{"formula": "copper dichloride (CuCl2)", "sg": "I41/a", "xc": "r²SCAN", "total magnetic moment per atom [μB per atom]": 0.33}
{"formula": "As4Tc", "sg": "C2/c", "case": "(101) facet", "xc": "r²SCAN", "surface energy σ [J/m^2]": 0.85}
{"formula": "CoGaNbO6", "sg": "Pnc2", "xc": "r2SCAN+U", "crystallographic density D_x [g/cm³]": 5.82, "DOS at E_F [per eV per atom]": 0.088}
{"formula": "SrC2", "sg": "C2/m", "xc": "r²SCAN", "V/N [Å3/atom]": 17.1, "measured": "SrC2 (I4/mmm): volume 19.09 Å³/atom (diffraction)"}